{"formula": "Sc₂O₃ (scandium oxide)", "sg": "R3̄c", "measured": "Sc2O3 (Ia-3): highest zone-centre phonon 669 cm⁻¹ (powder, Raman)", "xc": "PBEsol", "remark": "without LO-TO splitting", "highest optical phonon frequency at Γ [cm-1]": 638}
{"formula": "SnSi7", "sg": "Amm2", "case": "+2% biaxial strain in the (001) plane", "xc": "LDA", "remark": "without LO-TO splitting", "highest optical phonon frequency at Γ [cm-1]": 484}
{"formula": "Nb₃MoS₂Se₆", "sg": "P3m1", "xc": "GFN1-xTB (tight binding)", "remark": "doubtful: it relaxed to a cell whose proportions differ from the given one's by over 8%; without LO-TO splitting", "highest optical phonon frequency at Γ [cm-1]": 350}
{"formula": "Ba2ZnMoO6", "sg": "Fm-3m", "case": "at 12 GPa", "measured": "Ba2ZnMoO6 (Fm-3m) at ambient pressure: highest zone-centre phonon 785 cm⁻¹ (powder, Raman)", "xc": "PBEsol", "remark": "without LO-TO splitting", "highest optical phonon frequency at Γ [cm-1]": 842}
{"formula": "Cs₃Mn₂CrF₁₂", "sg": "Amm2", "xc": "PET-OMat-S (machine-learned potential)", "remark": "without LO-TO splitting", "highest optical phonon frequency at Γ [cm-1]": 584}
{"formula": "α-Ti", "sg": "P63/mmc", "case": "+1.6% biaxial strain in the (0001) plane", "xc": "PBEsol", "remark": "without LO-TO splitting", "highest optical phonon frequency at Γ [cm-1]": 209}
{"formula": "BiTeBr", "sg": "P63mc", "measured": "BiTeBr (ambient-pressure layered phase, BiTeI type, P3m1): highest zone-centre phonon 152 cm⁻¹ (single crystal, 300 K, Raman spectroscopy)", "xc": "r2SCAN+D3(BJ)", "remark": "without LO-TO splitting", "highest optical phonon frequency at Γ [cm-1]": 168}
{"formula": "Ga₃AlP₃Sb", "sg": "P3m1", "xc": "PBEsol", "remark": "without LO-TO splitting", "highest optical phonon frequency at Γ [cm-1]": 434}
{"formula": "delta′-niobium nitride", "sg": "P6₃/mmc", "xc": "PBE", "remark": "without LO-TO splitting", "highest optical phonon frequency at Γ [cm-1]": 639}
{"formula": "cubic lithium antimonide", "xc": "PBE", "remark": "without LO-TO splitting", "highest optical phonon frequency at Γ [cm-1]": 333}
{"formula": "Al3AsSb2", "sg": "P3m1", "xc": "MACE-MPA-0 (machine-learned potential)", "remark": "without LO-TO splitting", "highest optical phonon frequency at Γ [cm-1]": 323}
{"formula": "CdCl2", "sg": "R-3m", "xc": "LDA", "remark": "without LO-TO splitting", "highest optical phonon frequency at Γ [cm-1]": 234}
{"formula": "Pb₃Zn₃S₂Se₄", "sg": "P4mm", "xc": "PET-MAD-S 1.6 (machine-learned potential)", "remark": "without LO-TO splitting", "highest optical phonon frequency at Γ [cm-1]": 336}
{"formula": "Pb₂Zn₂S₃Se", "sg": "P3m1", "xc": "PET-OMat-S (machine-learned potential)", "remark": "without LO-TO splitting", "highest optical phonon frequency at Γ [cm-1]": 292}
{"formula": "Li₃Ag₃Sn₂", "sg": "Pmm2", "xc": "SevenNet-0 (machine-learned potential)", "remark": "without LO-TO splitting", "highest optical phonon frequency at Γ [cm-1]": 298}
{"formula": "SiC₂ (silicon dicarbide)", "sg": "P3̄m1", "case": "+1% biaxial strain parallel to (0001), zero out-of-plane strain", "xc": "PET-OMAD-S (machine-learned potential)", "remark": "without LO-TO splitting", "highest optical phonon frequency at Γ [cm-1]": 1139}
{"formula": "Fe₄PtNi₃", "sg": "P4/mmm", "xc": "EAM (force field)", "remark": "without LO-TO splitting", "highest optical phonon frequency at Γ [cm-1]": 295}
{"formula": "ScTaO₄ (scandium tantalate)", "sg": "P4̄m2", "xc": "PBEsol", "remark": "without LO-TO splitting", "highest optical phonon frequency at Γ [cm-1]": 678}
{"formula": "Ag₂Sn₂C₃", "sg": "R3m", "xc": "SevenNet-l3i5 (machine-learned potential)", "remark": "without LO-TO splitting", "highest optical phonon frequency at Γ [cm-1]": 550}
{"formula": "spinel cadmium chromium sulfide", "case": "(001) in-plane biaxial strain of -1%", "measured": "unstrained CdCr2S4 (cubic spinel, Fd-3m): highest zone-centre phonon 396 cm⁻¹ (single crystal, Raman scattering)", "xc": "PET-OMat-S (machine-learned potential)", "remark": "without LO-TO splitting", "highest optical phonon frequency at Γ [cm-1]": 373}
{"formula": "diamond-cubic Ge", "sg": "Fd-3m", "measured": "highest zone-centre phonon 300.7 cm⁻¹ (diamond, single crystal, 298 K, Raman scattering)", "xc": "WC", "remark": "without LO-TO splitting", "highest optical phonon frequency at Γ [cm-1]": 287}
{"formula": "FeCo₂PdB₄", "sg": "Pm", "xc": "PET-OMat-S (machine-learned potential)", "remark": "without LO-TO splitting", "highest optical phonon frequency at Γ [cm-1]": 731}
{"formula": "TlLuTe₂", "sg": "R3̄m", "case": "at the lattice parameters of TlSbTe₂", "xc": "PBEsol", "remark": "without LO-TO splitting", "highest optical phonon frequency at Γ [cm-1]": 130}
{"formula": "WMoTe₄", "sg": "P6̄m2", "case": "P = 6 GPa", "xc": "rev-vdW-DF2", "remark": "without LO-TO splitting", "highest optical phonon frequency at Γ [cm-1]": 294}
{"formula": "Li₄AuCuSb₂", "sg": "R3m", "case": "(0001) in-plane biaxial strain of +2%", "xc": "PET-OMat-S (machine-learned potential)", "remark": "without LO-TO splitting", "highest optical phonon frequency at Γ [cm-1]": 364}
{"formula": "SrAl₂NbO₆", "sg": "I4̄2m", "xc": "SevenNet-l3i5 (machine-learned potential)", "remark": "without LO-TO splitting", "highest optical phonon frequency at Γ [cm-1]": 708}
{"formula": "NaBiSn₂O₆", "sg": "P4/mmm", "xc": "PBEsol", "remark": "without LO-TO splitting", "highest optical phonon frequency at Γ [cm-1]": 758}
{"formula": "BaCrSb₂", "sg": "I4/mmm", "xc": "SevenNet-0 (machine-learned potential)", "remark": "without LO-TO splitting", "highest optical phonon frequency at Γ [cm-1]": 195}
{"formula": "HgZn₃S₂Se₂", "sg": "P3m1", "xc": "PBE", "remark": "without LO-TO splitting", "highest optical phonon frequency at Γ [cm-1]": 301}
{"formula": "tetragonal WSi2", "sg": "I4/mmm", "measured": "WSi2 (I4/mmm): highest zone-centre phonon 450 cm⁻¹ (film, Raman scattering)", "xc": "SevenNet-l3i5 (machine-learned potential)", "remark": "without LO-TO splitting", "highest optical phonon frequency at Γ [cm-1]": 487}
{"formula": "LaAg₂", "sg": "P6/mmm", "case": "at the lattice parameters of LaZn₂", "xc": "PBEsol", "remark": "without LO-TO splitting", "highest optical phonon frequency at Γ [cm-1]": 190}
{"formula": "TaP (tantalum phosphide)", "sg": "P6̄m2", "case": "at the lattice parameters of MoP", "measured": "unstrained TaP (I41md): highest zone-centre phonon 411 cm⁻¹ (single crystal, Raman at room temperature)", "xc": "r2SCAN", "remark": "without LO-TO splitting", "highest optical phonon frequency at Γ [cm-1]": 417}